Simulation summary

[r2SCAN] Ti4CoNiAl5 (Pm), -1% biaxial strain in the (010) plane: calculated bandgap = 0.00 eV
[SOGGA] RhPt5Ru4 (P4/mmm) (remark: doubtful: it includes the strain energy of another functional's geometry): formation energy per atom = 0.05 eV per atom
[PBEsol] AuAgIn2 (P3m1, no. 156), under 1 GPa: calculated bandgap = 0.00 eV
[r2SCAN] Sc4ZnAuAg6 (I4mm, no. 107): bulk modulus K = 102 GPa
[r2SCAN] CdSnAs2 (Cm, no. 8): calculated bandgap = 0.00 eV [observed: CdSnAs2 (chalcopyrite, I-42d): band gap 0.26 eV (0 K)]
[HSE06] BeP2 (P2_1/c, no. 14), under 2.5 GPa: calculated lowest direct band-gap energy E_dir = 1.774 eV
[PBEsol] MnReIr8 (P4/m, no. 83), spin-parallel state: volume = 13.9 Å³ per atom
[M06-SX] ZnSnAsP (I2_12_12_1, no. 24), +3.6% strain applied along the [100] axis: calculated lowest direct band-gap energy E_dir = 1.150 eV
[WC+SOC] rock salt CdO: density of states N(E) averaged over approximately E_F ± 0.2 eV = 0.242 states/eV per atom, average electron speed at the Fermi level = 2.258 10⁵ m/s
[HSE06+D3] GeH3F (P2_1/c, no. 14): average of the 3 shortest interatomic distances from the Ge site = 1.512 Å
[HSEsol] HfMn2P2 (I4/mmm): bulk modulus K = 246 GPa
[evGW@r²SCAN] Ge3SbO4F3 (P1, no. 1): calculated lowest direct band-gap energy E_dir = 5.446 eV
[rSCAN] La2NAs (P4/nmm, no. 129) (remark: doubtful: the gap is so narrow that the bands may be crossed or inverted): calculated lowest direct band-gap energy E_dir = 0.063 eV
[CAM-B3LYP] Sn2TiSSe5 (P3m1, no. 156): calculated bandgap = 3.65 eV
[HSE06] Ag5Li3 (P4/mmm, no. 123), under 6 GPa: calculated bandgap = 0.00 eV
[r2SCAN] grumiplucite (HgBi2S4) (C2/m): unit-cell parameter a = 14.49 Å, cell parameter along the b axis = 4.075 Å, unit-cell edge length c = 14.21 Å, density ρ = 6.750 g/cc, ⟨d_NN⟩ = 2.508 Å, β (conventional cell) = 118.8 ° [observed: a = 14.164, b = 4.053, c = 13.967 Å (X-ray diffraction, on the paper's own axes), density 7.02 g/cm³ (grumiplucite, calculated from X-ray cell)]
[HSE06] TaIr3 (I4/mmm, no. 139): volume = 14.7 Å³ per atom [observed: TaIr3 (Pm-3m): volume 14.67 Å³/atom (diffraction)]
[r²SCAN+rVV10] C7H6N4S (P-1, no. 2): volume = 10.5 Å³ per atom [observed: volume 11.13 Å³/atom (100 K, diffraction)]
[LDA] Hf4TiPt3 (Cmmm), on the lattice of Ta4TiPt3: density of states N(E) averaged over approximately E_F ± 0.2 eV = 0.904 states/eV per atom
[PET-OMat-S (machine-learned potential)] FeZn2Al6 (P-62m): softest optical mode frequency at q = 0 (negative if unstable) = 77.30 cm^-1
[SCAN+rVV10] FeAl5 (P-62m, no. 189): density of states N(E) averaged over approximately E_F ± 0.2 eV = 0.335 states/eV per atom, spin polarization P close to the Fermi level = 69.25 %, highest spin magnetic moment among all atomic sites = 1.117 Bohr magnetons
[PBEsol] CdMnSi (P4/nmm, no. 129), keeping the MgMnSi lattice: stiffness matrix element C13 = 70.96 GPa, stiffness matrix element C33 = 204.0 GPa, stiffness matrix element C44 = 35.96 GPa, highest spin magnetic moment among all atomic sites = 1.786 Bohr magnetons, Poisson's ratio (Voigt–Reuss–Hill average) = 0.324, polycrystalline P-wave velocity = 5.133 km s⁻¹
[r2SCAN] Cu3AuSn6 (R-3m, no. 166), -1% strain applied along the [0001] axis: strain averaged over the two transverse directions = 0.353 %
[HSE06] 2H-SrNiO3: calculated lowest direct band-gap energy E_dir = 3.324 eV, hole effective mass m_h* harmonically averaged over directions = 2.587 m0